Simulation summary

Task: estimate the DFT (LDA) result for trigonal Sr$_3$Sc$_2$ZrO$_9$ in P-3m1.
Answer: density of states N(E) averaged over approximately E$_F$ ± 0.4 eV 0.737 states/eV per atom

Q: What does DFT (LDA) give for tetragonal Pd$_3$Ni$_5$ in P4/mmm?
A: The density of states N(E) averaged over approximately E$_F$ ± 0.2 eV is 1.696 states/eV per atom, the near-E$_F$ spin polarization is -72.06 % and the largest local magnetic moment (spin contribution) is 0.728 μ_B.

Q: What does DFT-r2SCAN give for trigonal W$_2$TiSiC$_4$ in P3m1?
A: The C$_{33}$ is 356.3 GPa, the C$_{44}$ is 55.89 GPa, the ν$_{VRH}$ is 0.359, the polycrystalline longitudinal elastic wave velocity v$_l$ is 6.093 km s⁻¹, the aggregate shear-wave velocity V$_S$ is 2.854 km s⁻¹ and the elastic Debye temperature θ$_D$ is 415.2 K.

Task: estimate the DFT-r2SCAN result for triclinic ordered Sr$_{0.5}$Ca$_{0.5}$Sn$_2$O$_5$ in P1.
Answer: heat of formation -2.20 eV/atom

Q: What does TM give for rhombohedral CaIn$_2$S$_4$ in R3m?
A: The effective mass of electrons is 0.21 mₑ.

Q: What does DFT (LDA) give for tetragonal ordered Sr$_{0.5}$Ca$_{0.5}$Cu$_2$O$_2$ in I-4m2 (sheared by +4.5% between the [100] and [001] axes) (remark: doubtful: the cells may differ in a second way, such as a distortion that only some of them made, so their differences needn't come from the stated change)?
A: The effective mass of electrons is 0.47 mₑ.

Q: What does SCAN+rVV10 give for tetragonal Pt$_2$P in P4/mmm?
A: The average volume per atom is 15.3 A^3/atom.

Q: What does DFT-PBEsol give for tetragonal Hg$_2$PoTe in P4/mmm (uniaxial strain ∥ [110]: +1%)?
A: The density of states N(E) averaged over approximately E$_F$ ± 0.2 eV is 0.580 states/eV per atom, the average Fermi velocity is 8.289 10⁵ m/s, the strain-induced change in total energy is 0.893 meV/atom and the applied uniaxial stress (σ > 0 for tension) is 0.920 GPa.

Q: What does TM give for Sn5Ge3O8 in I4mm?
A: The threshold energy for strong absorption (10 per micrometer) is 2.354 eV, the reflectance (589 nm) is 30.54 %, the RI at 589 nm is 3.465, the extinction coefficient k at 589 nm is 0.142, the RI at 193 nm is 1.558 and the extinction coefficient k at 193 nm is 1.187.

Task: estimate the AK13 result for triclinic C$_9$H$_5$N in P-1 (1 GPa) (remark: doubtful).
Answer: effective mass of electrons 4.91 mₑ

Q: What does vdW-DF2 give for rhombohedral ScSiO in R-3m (remark: doubtful: the gap is so narrow that the bands may be inverted)?
A: The reciprocal of the direction-averaged inverse hole effective mass is 0.979 mₑ.

Task: estimate the DFT-r2SCAN result for orthorhombic ordered Ta$_{0.5}$Nb$_{0.5}$RuCu$_2$ in Pmm2 (uniaxial strain ∥ [001]: +1%).
Answer: density of states N(E) averaged over approximately E$_F$ ± 0.2 eV 0.655 states/eV per atom, strain-induced change in total energy 0.608 meV/atom and applied uniaxial stress (σ > 0 for tension) 1.131 GPa

Q: What does DFT-HSE06 give for 9R-BaSiO$_3$?
A: The effective mass of electrons is 0.41 mₑ.

Task: estimate the mTASK result for orthorhombic ordered AlP$_{0.625}$Sb$_{0.375}$ in Amm2 (remark: doubtful).
Answer: effective mass of electrons 0.30 mₑ

Q: What does MACE-MPA-0 (machine-learned potential) give for trigonal Ba$_3$P$_2$O$_2$Te$_6$ in P-3m1?
A: The heat of formation is -1.26 eV/atom.

Q: What does DFT-r2SCAN give for tetragonal CaPtSb$_2$ in P4/nmm?
A: The average volume per atom is 24.7 A^3/atom.

Q: What does GFN1-xTB (tight binding) give for monoclinic Ti$_2$CN in C2/m (+3% [100] uniaxial strain, lateral dimensions fixed)?
A: The strain-induced change in total energy is 11.61 meV/atom and the applied uniaxial stress (σ > 0 for tension) is 11.58 GPa.

Q: What does PET-OMat-S (machine-learned potential) give for orthorhombic BaPdAgBiSb in Pma2 (6 GPa)?
A: The average volume per atom is 25.0 A^3/atom.

Task: estimate the DFT-r2SCAN result for orthorhombic LaFeO$_3$ in Imma.
Answer: heat of formation -2.72 eV/atom
Experiment gives LaFeO3 (Pnma) a formation enthalpy of -1351 kJ/mol (compiled experimental thermochemistry).

Q: What does DFT-r2SCAN give for tetragonal Pd$_6$NiAu in P4/mmm (spins antiparallel between neighbouring (001) planes)?
A: The average volume per atom is 14.9 A^3/atom.

Q: What does WC give for tetragonal Ti$_5$ZnGa$_2$ in I4/mmm?
A: The density of states N(E) averaged over approximately E$_F$ ± 0.2 eV is 0.968 states/eV per atom.

Task: estimate the DFT-HSE06 result for rhombohedral Sc$_4$RuPd$_2$Zn in R-3m.
Answer: density of states N(E) averaged over approximately E$_F$ ± 0.2 eV 0.443 states/eV per atom

Q: What does vdW-DF-cx give for rhombohedral CrO$_2$ in R3m?
A: The Hill shear modulus is 63.54 GPa, the Young's modulus E in the Hill approximation is 159.0 GPa, the C$_{11}$ is 507.0 GPa, the C$_{12}$ is 171.3 GPa and the C$_{13}$ is 13.76 GPa.

Task: estimate the PET-OMat-S (machine-learned potential) result for monoclinic Hf$_3$Zr$_2$CrN$_6$ in P2/m.
Answer: heat of formation -1.56 eV/atom